Computed values

formula, space group, system, method, remark, result, experimental value
ZrHfSi2, "P21/m, No. 11", -, PBEsol, -, volume per atom 17 Å3/atom, -
IrNi5Cu2Al8, "Cmmm, No. 65", +2% biaxial strain in the (001) plane, PBEsol, -, distance from copper to the furthest atom in its first coordination sphere 2.568 angstrom; out-of-plane strain normal to (001) -1.439 %, -
BaCaTi2O6, "P4mm, No. 99", -3% biaxial strain in the (001) plane, rigid-ion Morse (force field), doubtful: it relaxed to a cell whose proportions differ from the given one's by over 8%, volume per atom 12 Å3/atom, -
HfSe2, "P63/mmc, No. 194", -, rSCAN, doubtful: it includes the strain energy of another functional's geometry, energy difference ΔE with respect to the octahedral 1T phase 200.6 meV/atom, -
MnCoNi2, Pmmm, -1.2% uniaxial strain along [100], PET-OMat-S (machine-learned potential), -, total energy per atom referenced to zero strain 0.847 meV/atom; tension-positive uniaxial stress -2.067 GPa, -
Co2Cu2InGa, P-6m2, -, PBE, -, ρ 8.795 g/cm3; mean distance to the closest neighbouring atom 2.451 angstrom; unit-cell parameter a 4.250 angstrom; cell parameter along the c axis 5.183 angstrom; average nearest-neighbor distance at the 14-coordinate Co site 2.749 angstrom, -
BaPbHf2O6, "P4/mmm, No. 123", -, LDA, -, unit-cell parameter a 4.102 angstrom; cell parameter along the c axis 8.199 angstrom; ρ 9.599 g/cm3; mean distance to the closest neighbouring atom 2.215 angstrom, -
SbNbO4, Cmmm, at 8 GPa, r2SCAN, -, volume per atom 13 Å3/atom, SbNbO4 (Pna21) at ambient pressure: volume = 13.47 Å³/atom (diffraction)
Ge5Si3, Pmm2, -1.5% uniaxial strain along [100], r2SCAN, -, distance from germanium to the furthest atom in its first coordination sphere 2.449 angstrom; average transverse strain 0.272 %, -
CsNaH2O2, Pm, -, PBE, -, calculated Eg (direct) 2.662 eV, -
Pt2Ge, "P63/mmc, No. 194", -, PBEsol, -, DOS within ~0.2 eV of EF 0.539 states/eV per atom, -
MgSnH3, "Cmcm, No. 63", at 8 GPa, PBEsol, -, distance from tin to the furthest atom in its first coordination sphere 2.380 angstrom; relative change in volume ΔV/V0 -14.13 %, -
HfZrO4, P-4m2, at 5 GPa, HSE06@PBE, -, calculated Eg (direct) 6.434 eV, -
IrNiSi2, "Pmn21, No. 31", -3% biaxial strain in the (001) plane, rSCAN, -, DOS within ~0.2 eV of EF 0.162 states/eV per atom, -
In3P2As, "P3m1, No. 156", +1.5% biaxial strain in the (0001) plane, SCAN, -, calculated Eg (direct) 0.422 eV, -
NbWReS6, -, "sheet, +1% uniaxial strain in its plane, at right angles to a shortest lattice vector, other dimensions held", HSE06@PBE, -, calculated Eg (direct) 1.857 eV, -